Computed values

HSE06 predicts that AuTeI3 (C2/m) has a theoretical band gap of 1.67 eV.
r²SCAN+rVV10 gives CdPbSe2 (P3m1) a theoretical band gap of 1.00 eV.
r²SCAN predicts that Rb4CO2(C2O4)2 (P2/m) has a theoretical band gap of 3.40 eV.
PBE0 gives wurtzite MnO a theoretical band gap of 2.68 eV. In the lab, MnO (Fm-3m) shows a band gap of 4.13 eV (powder, UV-vis spectroscopy).
r²SCAN gives LaFe4As2 (P42/mnm) a theoretical band gap of 0.00 eV.
HSE06 gives BiTlSeBr2 (Pnma) a theoretical band gap of 2.31 eV.
HSE06 gives Sr2BeN2 (I4/mmm) a theoretical band gap of 1.83 eV.
HSE06 predicts that UNF2 (Cmcm) has a theoretical band gap of 2.21 eV.
HSE06 gives BiPtK (P63/mmc) (spin polarisation off) a theoretical band gap of 0.00 eV.
r²SCAN gives Al3AgLa2 (P6/mmm) a theoretical band gap of 0.00 eV.
GW (G0W0 from r²SCAN) predicts that InScCs2Br6 (Fm-3m) (start: r²SCAN) has a theoretical band gap of 4.14 eV.
an optimally tuned hybrid with spin-orbit coupling gives AlCuNa2As2 (Ibam) a theoretical band gap of 1.60 eV.
r²SCAN+rVV10 gives OsThC6 (P6/mmm) a theoretical band gap of 0.00 eV.
HSE06 predicts that TcLaSrN4 (P21) has a theoretical band gap of 2.90 eV.
r²SCAN+rVV10 gives W10Si20N40Se3 (C2) a theoretical band gap of 1.33 eV.
r²SCAN+rVV10 gives Rb2ZnSiS4 (C2) a theoretical band gap of 3.83 eV.